Calculated properties

Crystal & Space group & System & Method & Remark & Average volume per atom [Å³/atom] & experimental value \\
\hline
rhombohedral CuLuO₂ & R3̄m & -2.4% [11̄00] uniaxial strain & MACE-MPA-0 (machine-learned potential) & - & 14.5 & - \\
orthorhombic ordered Cd₁.₅Zn₀.₅Ag & Cmmm & - & r²SCAN & doubtful & 18.5 & - \\
monoclinic Pt₂Fe₂V & C2/m & +2% [010] uniaxial strain & PET-OMat-S (machine-learned potential) & - & 13.7 & - \\
orthorhombic Sn₂PdCa & Cmcm & at p = 2 GPa & PET-OMat-S (machine-learned potential) & - & 23.0 & - \\
orthorhombic CdBa₂O₃ & Pnma & - & BLYP & - & 19.5 & - \\
cubic Al₄MgSr & F4̄3m & - & LDA & - & 20.5 & - \\
Sc8Fe3RuPd4 & I4/mmm & +0.5% uniaxial strain along [001] & r²SCAN & - & 16.6 & - \\
orthorhombic Mo₁₄NbTi & Cmmm & -1.5% [001] uniaxial strain & r²SCAN & - & 15.7 & - \\
hexagonal Al₃AuIn₃Ge₂ & P6̄2m & +2.4% equibiaxial strain in (101̄0) & HSE & - & 20.7 & - \\
tetragonal SnPb₂O₄ & I4/mmm & at p = 3 GPa & r²SCAN & - & 14.9 & - \\
cubic YLiCs₂I₆ & Fm3̄m & +2% [110] uniaxial strain & MS-PBEl & - & 46.8 & - \\
NiSi & Pmmn & - & WC & - & 11.4 & NiSi (Pnma): volume 12.15 Å³/atom (diffraction) \\